First-principles data

γ-indium monoselenide
functional: PBE+D3(BJ)
computed minimum direct energy gap: 0.285 eV
experiment: smallest direct gap 1.35 eV (rhombohedral)

SbBP2 (space group P3m1)
functional: LDA (VWN)
DOS within ~0.2 eV of EF: 0.391 states/eV per atom
average vF: 7.283 10⁵ m/s

As2PbSi (space group R3m)
functional: MS2
DOS within ~0.2 eV of EF: 0.434 states/eV per atom
average vF: 6.874 10⁵ m/s

silver plumbite (Ag2PbO2) (space group C2/c)
functional: HSE06@PBE
computed electronic band gap: 2.44 eV

Ga2GeSiO7 (space group Cm)
functional: LDA
ΔEf: -2.29 eV atom⁻¹

NiSb (space group P63/mmc), started as wurtzite
functional: TPSS
computed electronic band gap: 0.00 eV

Bi5SbTe9, 2D slab, +0.5% biaxial strain in its plane
functional: PBEsol+D3(BJ)
mh* (harmonic average over directions): 1.443 m_e

ordered Hf0.25Zr0.75S2 (space group I-42m)
functional: PBEsol
remark: doubtful: it includes the strain energy of another functional's geometry
ΔEf: -1.57 eV atom⁻¹

Br3CuNa2 (space group P-3m1)
functional: PBE+D3(BJ)
remark: doubtful: the cell is unstable against strain in DFT
elastic stiffness constant C44: 17.12 GPa
Voigt-Reuss-Hill Poisson ratio ν_VRH: 0.354
polycrystalline longitudinal elastic wave velocity vl: 3.341 km s⁻¹
aggregate shear-wave velocity VS: 1.587 km s⁻¹
Debye temperature from elastic constants: 186.5 K

ordered Ca0.5Sr0.5HfO3 (space group P4/mmm)
functional: PBEsol
remark: doubtful
ΔEf: -3.31 eV atom⁻¹

cubic antiperovskite Ca3OPb
functional: LDA
ΔEf: -1.89 eV atom⁻¹

ordered Ga0.75Al0.25P0.875As0.125 (space group P3m1), +0.75% biaxial strain in the (0001) plane
functional: PBEsol
effective mass of electrons: 0.18 m_e

CoPd3 (space group C2/c)
functional: PBEsol
atomic volume: 13.7 Å³/atom

δ-hafnium mononitride, +3.6% biaxial strain in the (111) plane
functional: PET-OMat-S (machine-learned potential)
elastic strain energy: 36.91 meV/atom
half-trace of the in-plane stress tensor (compression negative): 14.03 GPa

ordered PbSn0.5Ge0.5 (space group P-4m2), -1% uniaxial strain along [110]
functional: LDA
atomic volume: 32.1 Å³/atom

WSiC2 (space group P3m1), +2.25% biaxial strain in the (0001) plane, other dimensions held
functional: PET-OMat-S (machine-learned potential)
frequency of the lowest Γ-point optical mode (negative values denote imaginary frequencies): 139.8 cm-1

Fe2Co3Au3 (space group P-4m2)
functional: revTPSS
remark: doubtful: it includes the strain energy of another functional's geometry
ΔEf: 0.15 eV atom⁻¹

ordered MnS0.5Se0.5 (space group P3m1)
functional: rSCAN
remark: not the ground state
magnetic moment: 2.50 μ_B/atom

BaSrO2 (space group R-3m), -3.6% biaxial strain in the (11-20) plane
functional: PBEsol
atomic volume: 18.1 Å³/atom

Ag2CuPb (space group Pmn21)
functional: PBE+D3
DOS within ~0.2 eV of EF: 0.283 states/eV per atom

ordered NbSe0.5Te1.5, 2D slab, +0.8% uniaxial strain along a shortest lattice vector
functional: PBEsol
electron work function: 5.14 eV

C54 TiSi2 (space group Fddd)
functional: PBEsol
atomic volume: 13.8 Å³/atom
experiment: volume 14.14 Å³/atom (diffraction)

PdPtSi2 (space group Pmc21), +3.6% biaxial strain in the (010) plane, other dimensions held
functional: PBEsol
DOS within ~0.2 eV of EF: 0.254 states/eV per atom
elastic strain energy: 41.02 meV/atom
half-trace of the in-plane stress tensor (compression negative): 11.74 GPa

silicon dioxide (SiO2) (space group P1), -3.6% biaxial strain in the (001) plane
functional: PET-MAD-S 1.6 (machine-learned potential)
elastic strain energy: 10.39 meV/atom
half-trace of the in-plane stress tensor (compression negative): -2.497 GPa